First-principles data

trigonal H₆IrPbRb (P3m1)
functional: GGA-PBEsol
static dielectric constant: 20.5

hexagonal BaZrO₃ (BZO) (P6₃/mmc)
functional: r²SCAN
static dielectric constant: 43.1
expt.: BaZrO3 (cubic perovskite, Pm-3m): static permittivity = 40 (ceramic, 10 K, dielectric spectroscopy)

B2 potassium hydride, +1.2% biaxial strain parallel to (001)
functional: DFT-LDA
static dielectric constant: 10.0

tetragonal CaS₆Sr (P4̄)
functional: r²SCAN
static dielectric constant: 16.4

trigonal Cd₂PbSTe₂ (P3m1)
functional: r²SCAN
static dielectric constant: 12.3

wurtz-kesterite GeLi₂Se₄Zn
functional: r²SCAN
static dielectric constant: 7.9

rhombohedral F₃O₄SbSn₃ (R3)
functional: GGA-PBEsol
static dielectric constant: 25.0

C (Fd-3m), +3% biaxial strain in the (110) plane, other dimensions held
functional: GGA-PBEsol
static dielectric constant: 6.0
expt.: unstrained C (diamond, Fd-3m): static permittivity = 5.7 (dc)

monoclinic Cl₄InK₂Tl (P2/m)
functional: GGA-PBEsol
static dielectric constant: 13.9

orthorhombic SrO₂ (strontium peroxide) (Cmcm), -1% biaxial strain parallel to (001)
functional: GGA-PBEsol
static dielectric constant: 6.9

monoclinic Al₄As₄GaInP₂ (Cm)
functional: r²SCAN
static dielectric constant: 11.0

tetragonal KBO₂ (potassium metaborate) (I4̄2d)
functional: SOGGA
static dielectric constant: 10.3

rhombohedral GeH₆K₂O₆ (R3̄)
functional: GGA-PBEsol
static dielectric constant: 6.9

orthorhombic GaVO₄ (gallium vanadate) (Cmcm)
functional: PBEsol+U
static dielectric constant: 11.0

tetragonal Al₂BGaN₄ (I4̄2m), at 6 GPa
functional: GGA-PBEsol
static dielectric constant: 9.3

rhombohedral AuBa₂IO₂ (R3̄m)
functional: GGA-PBEsol
static dielectric constant: 9.1